Simulation summary

Fe$_{3}$Pt$_{2}$Ni$_{5}$ (#12); PET-OMat-S (machine-learned potential); bulk elastic modulus: 259 GPa
Mn2FeCo (Pmmm), +1.5% biaxial strain in the (001) plane, other dimensions held; LDA; mean carrier speed at the Fermi energy: 2.135 10⁵ m/s; spin polarization around the Fermi energy: 35.87 %; largest local magnetic moment (spin contribution): 2.221 μB; total energy per atom referenced to zero strain: 8.164 meV per atom; average in-plane stress (tensile positive): 8.240 GPa
quartz-type gallium(III) arsenate, -2% (0001) biaxial strain; HSE06@PBE; theoretical smallest valence-to-conduction band gap at the same k-point: 5.017 eV
Ge2NPO (Cc), +3.6% biaxial strain in the (001) plane, other dimensions held; HSE06@PBE; theoretical smallest valence-to-conduction band gap at the same k-point: 3.099 eV
MgMnCo$_{2}$Ag$_{2}$ (#11), under uniaxial strain of -0.75% in the [001] direction; PBEsol; atomic volume: 13.8 Å3/atom
anti-CdI2-type dititanium monoxide (#164), +1.5% (0001) biaxial strain; LDA; atomic volume: 11.8 Å3/atom
La$_{2}$RuAlO$_{6}$ (#148); PBEsol; formation enthalpy: -2.78 eV per atom
TiGeSiO$_{6}$ (#3), -2% (001) biaxial strain; AM05; theoretical smallest valence-to-conduction band gap at the same k-point: 4.271 eV
Ag3VO4 (I-42m); r²SCAN+SOC; electron effective mass m*: 0.67 m0
Sc$_{6}$SSe$_{4}$Te$_{4}$, isolated sheet; r²SCAN; electron affinity (EA): 4.96 eV
NaCl-type hafnium(IV) carbide, -2.4% (001) biaxial strain; PET-OMat-S (machine-learned potential); minimum optical phonon frequency ω$_{min}$ at the Γ point (imaginary modes negative): 341.4 1/cm
HfSSe (#156); GW (G0W0 from LDA); theoretical smallest valence-to-conduction band gap at the same k-point: 2.259 eV
K$_{10}$N$_{3}$Br (#187); PBEsol; density ρ: 1.702 g cm⁻³; average nearest-neighbour interatomic distance: 2.876 angstrom; unit cell dimension a: 10.33 angstrom; c lattice constant: 5.410 angstrom
Be$_{3}$ZnO$_{4}$ (#121); PBE; formation enthalpy: -2.32 eV per atom
SnGe$_{13}$ (#8), ε$_{biax}$ = -3% in the (010) plane, all other strains zero; GFN1-xTB (tight binding); total energy per atom referenced to zero strain: 23.45 meV per atom; average in-plane stress (tensile positive): -5.262 GPa
Hf2Ti2CN3 (Pmm2), +3.6% shear strain between [010] and [001]; PBE; theoretical band gap E$_{g}$: 0.00 eV
Zr$_{2}$MoRu$_{3}$Si$_{3}$ (#38); r²SCAN; density of states within about 0.2 eV of the Fermi energy: 0.544 states/eV per atom
Sn3GeO8 (Pmmm); BLYP; theoretical band gap E$_{g}$: 0.52 eV
N-phase sodium metaniobate, +1.5% [0001] uniaxial strain, lateral dimensions fixed; PBE; average nearest-neighbour interatomic distance: 2.002 angstrom; minimum distance from O to its nearest neighbors: 1.887 angstrom; longest center-to-vertex distance in the O coordination polyhedron: 1.887 angstrom
LiLaZn$_{4}$Ge$_{4}$ (#99), in the LiLaAu$_{4}$Ge$_{4}$ lattice; PBE; density of states within about 0.2 eV of the Fermi energy: 0.216 states/eV per atom
AlTaO4 (Cmmm); WC; atomic volume: 10.4 Å3/atom [experimental value: AlTaO4 (C2/m): volume = 11.73 Å³/atom (diffraction)]
Si2CN4 (Aea2), +1% biaxial strain in the (001) plane; PET-OMAD-S (machine-learned potential); total energy per atom referenced to zero strain: 3.265 meV per atom; average in-plane stress (tensile positive): 3.906 GPa
Cr$_{2}$F$_{5}$ (dichromium pentafluoride) (#15), under uniaxial strain of -1.5% in the [010] direction; PET-OMat-S (machine-learned potential); total energy per atom referenced to zero strain: 1.282 meV per atom; uniaxial stress (+ tensile, − compressive): -1.962 GPa
CdZnO$_{2}$ (#156), -3% [0001] uniaxial strain, lateral dimensions fixed; PBEsol; theoretical band gap E$_{g}$: 0.00 eV